Calculated properties

## Lu$_{2}$Zr$_{2}$O$_{7}$ (lutetium zirconium oxide) [C2/m], (1 1 0) surface plane, 10.9-Å-thick slab
r²SCAN+rVV10 results
computed direct band gap: 3.905 eV

## BeZn$_{4}$Se$_{3}$Te$_{2}$ [Imm2], (1 0 0) surface plane, 8.1-Å-thick slab
HSE06 results
computed direct band gap: 2.619 eV

## Cd$_{3}$STe$_{2}$ [P3m1]
HISS results
computed direct band gap: 1.312 eV

## CsGaH$_{4}$ (cesium gallium hydride) [Pnma]
HSE06 results
computed direct band gap: 6.103 eV

## TiSn3S3Se5 [Pm], sheet, 2 layers
rVV10 results
computed direct band gap: 0.375 eV

## alpha-NaVO3 [C2/c]
HISS results
computed direct band gap: 5.807 eV
observed: band gap = 3.1 eV (powder, 295 K, diffuse reflectance)

## Tl2HfSe3 [P21/m], sheet, 1 layer
HSE06 results
computed direct band gap: 1.456 eV
direction-averaged hole mass m$_{h}$ (harmonic mean): 0.367 m0

## CaMg$_{5}$As$_{4}$ (calcium magnesium arsenide) [P$\bar{3}$m1]
SG4 results
computed direct band gap: 1.083 eV

## InGa2AlP4 [P3m1], (11-20) surface, 9.8 Å film
BLYP+D3(BJ) results
computed direct band gap: 1.760 eV

## BaNiO3 (11-20) [P6_3mc], 5.6 Å film
HSE06 results
computed direct band gap: 3.095 eV

## BiNbO4 [Cmc21], (110) surface, 11.3 Å film
HSE06 results
computed direct band gap: 3.960 eV
observed: BiNbO4 (P-1): optical gap = 3.36 eV (at an unstated temperature, by diffuse reflectance, on a polycrystal)

## strontium zinc oxide (SrZnO$_{2}$) [P3$_{1}$21]
MS1 results
computed direct band gap: 2.634 eV
observed: SrZnO2 (Pnma): band gap = 3.95 eV (nanostructure, optical absorption edge)

## intermetallic CaCuBi [F$\bar{4}$3m], (1 1 0) surface plane, 7.0-Å-thick slab
HSE06 results
computed direct band gap: 0.703 eV

## CoAlCl$_{6}$ (cobalt aluminum chloride) [C2], nanosheet, 1L nanosheet
LDA results
computed direct band gap: 1.234 eV

## La$_{5}$YAs$_{6}$ (lanthanum yttrium arsenide) [C2/m], (0 1 0) surface plane, 12.8-Å-thick slab
r2SCAN results
remark: doubtful: the gap is so narrow that the bands may be crossed or inverted
computed direct band gap: 0.391 eV

## In$_{2}$GaPSb$_{2}$ [P3m1], (11$\bar{2}$0) surface plane, 4.4-Å-thick slab
HSEsol results
computed direct band gap: 2.066 eV